Calculated properties

## RuNi intermetallic in R$\bar{3}$m, (10$\bar{1}$0) face, thickness t = 6.1 Å
PBEsol results
DOS within ~0.2 eV of E$_F$: 1.845 states/eV per atom

## AlInGa4Se6, sheet
PBE results
remark: doubtful: the cell and its end members may not have kept one structure
mixing enthalpy ΔH$_{mix}$ with respect to AlGa$_5$Se$_6$ and AlIn$_5$Se$_6$ in the same 2D structure: 3.79 meV per atom

## beta-trisilicon tetranitride, point defect C$_{\mathrm{N}}$ (site 1 of 2), 1 of 16 replaced
HSE06@PBE results
calculated energy separation between the highest filled and lowest empty states: 1.677 eV
highest spin magnetic moment among all atomic sites: 0.227 μB

## Cu2InAlO4 in C2/m
SevenNet-l3i5 (machine-learned potential) results
remark: without LO-TO splitting
top zone-centre optical mode: 699 cm^-1

## lithium silver barium fluoride (LiAgBa$_2$F$_6$) in Fm$\bar{3}$m
SevenNet-l3i5 (machine-learned potential) results
atomic volume: 15.7 A^3/atom

## ordered BiSbSe$_{0.5}$Te$_{2.5}$, neutral point defect Se$_{\mathrm{Te}}$ (next to 1 Bi and 2 Sb) in a sheet, periodic cell with 20 atoms
PBE results
thickness between the outermost atoms: 7.444 Å
average displacement of first-nearest-neighbor atoms away from the defect site: -0.027 Å
maximum host-atom displacement Δr$_{max}$: 0.048 Å

## half-Heusler TiPtGe
PBE results
atomic volume: 17.9 A^3/atom

## ordered RbMgBr$_{1.5}$I$_{1.5}$ in P$\bar{6}$m2
PET-OMat-S (machine-learned potential) results
ΔE$_f$: -1.54 eV atom⁻¹

## TiCo$_2$Al intermetallic in P4/mmm
PBEsol results
DOS within ~0.4 eV of E$_F$: 0.712 states/eV per atom

## lithium metagermanate (100) surface in Cmc2$_1$, thickness t = 9.7 Å
PBEsol results
remark: doubtful: it includes the strain energy of another functional's geometry
specific surface energy: 0.60 J/m^2

## GaAl3N4 in Pm, O substituting for N (site 1 of 4), 1 in 16
PBE results
calculated widest DOS gap near the Fermi level E$_F$: 2.343 eV
calculated energy separation between the highest filled and lowest empty states: 0.000 eV
observed: Al0.75Ga0.25N (alloy, wurtzite, P63mc): band gap = 5.25 eV (film, 300 K, deep-UV photoluminescence)

## barium zirconium trisulfide (11$\bar{2}$0) surface in P3m1, thickness t = 6.7 Å
PBEsol results
mean nearest-neighbour distance: 2.526 Å
distance between the top and bottom atomic planes of the slab: 6.565 Å
minimum distance between any two atoms: 2.301 Å